Simulation summary

With MACE-MPA-0 (machine-learned potential), we obtain for Ni3WMo2P3 (Amm2) a V/N of 12.1 Å^3/atom.
With r²SCAN+SOC, we obtain for BaPtZnIn (R3m) a V/N of 26.6 Å^3/atom.
Calculations on Ni4PdCoB2 (Pm) with DFT-PBEsol yield a V/N of 9.6 Å^3/atom.
Calculations on NiCs2H4 (I4/mmm) with DFT-r2SCAN yield a V/N of 23.1 Å^3/atom.
Calculations on ordered Hf0.5Ti0.5O2 (I41md) with DFT-r2SCAN yield a V/N of 11.5 Å^3/atom.
Calculations on Pb4SSe3 (C2/m) with DFT (LDA) yield a V/N of 26.4 Å^3/atom.
With DFT-r2SCAN, we obtain for Al3MnBa (Pm-3m) a V/N of 21.5 Å^3/atom.
With vdW-DF3-opt1, we obtain for BeCs4As2 (R-3m) a V/N of 40.8 Å^3/atom.
With PET-OMat-S (machine-learned potential), we obtain for GaCo3Sc2 (P63/mmc) a V/N of 14.3 Å^3/atom.
Calculations on ordered LaIn0.5Ga0.5 (P4/mmm) with DFT-r2SCAN yield a V/N of 28.9 Å^3/atom.
With vdW-DF3-opt1, we obtain for ZrICl (Cm) a V/N of 27.8 Å^3/atom.
Calculations on GaRh3 (Pm-3m) with DFT-r2SCAN yield a V/N of 13.8 Å^3/atom.
With PET-OMat-S (machine-learned potential), we obtain for pyrite-type FeTe2 (Pa-3) a V/N of 20.7 Å^3/atom. In experiments on FeTe2 (Pnnm), the volume is 21.44 Å³/atom (diffraction).
With SevenNet-0 (machine-learned potential), we obtain for Pd8VTi2 (C2/m) (remark: doubtful: it relaxed to a cell whose proportions differ from the given one's by over 8%) a V/N of 15.2 Å^3/atom.
Calculations on In5Zn2Hf4 (P2/m) with PET-OMat-S (machine-learned potential) yield a V/N of 20.8 Å^3/atom.
With MS-B86bl, we obtain for rock-salt MgTe a V/N of 26.7 Å^3/atom. As measured, MgTe (P63mc) has a volume of 33.00 Å³/atom (diffraction).
With SevenNet-l3i5+D3(BJ) (machine-learned potential), we obtain for massicot (PbO) a V/N of 19.6 Å^3/atom. Experimentally, it has a volume of 19.30 Å³/atom (diffraction).
With DFT-r2SCAN, we obtain for ordered Ba0.75Ca0.25Se (Cmmm) a V/N of 34.1 Å^3/atom.
Calculations on Ni2Pd2Pt2Fe4CoMn (Pm) with DFT-r2SCAN yield a V/N of 13.1 Å^3/atom.
Calculations on AgNaRaSiS4 (C2) with DFT-r2SCAN yield a V/N of 24.5 Å^3/atom.
With PET-OMAD-S (machine-learned potential), we obtain for Mo6W3V2Nb (Cmmm) a V/N of 15.2 Å^3/atom.
With DFT (LDA), we obtain for Al2Ga2BP5 (Cm) a V/N of 18.1 Å^3/atom.
Calculations on Np3YSb4 (Pm-3m) with DFT-r2SCAN yield a V/N of 31.6 Å^3/atom.
Calculations on AgPt2S3 (P-3m1) with DFT-HSE06 yield a V/N of 19.0 Å^3/atom.
With PET-MAD-S 1.6 (machine-learned potential), we obtain for Hf2Se3 (R-3) a V/N of 23.0 Å^3/atom.
With DFT-PBEsol, we obtain for Lu4NO3 (Pm-3m) a V/N of 12.6 Å^3/atom.
With DFT-HSE06, we obtain for ordered In0.75Ga0.25As0.5Sb0.5 (Amm2) a V/N of 30.2 Å^3/atom.
Calculations on Sn2HfS2Se4 (C2/m) with r²SCAN+D3(BJ) yield a V/N of 25.2 Å^3/atom.
Calculations on Ag2Ba2SeTeF2 (P4mm) with DFT-r2SCAN yield a V/N of 23.7 Å^3/atom.
Calculations on AsS2 (P-3m1) with rev-vdW-DF2 yield a V/N of 20.0 Å^3/atom.
Calculations on Cu7Rh3 (C2/m) with DFT-PBEsol yield a V/N of 12.1 Å^3/atom.
With MACE-MPA-0 (machine-learned potential), we obtain for Rh2TaMg (P4/mmm) a V/N of 16.0 Å^3/atom.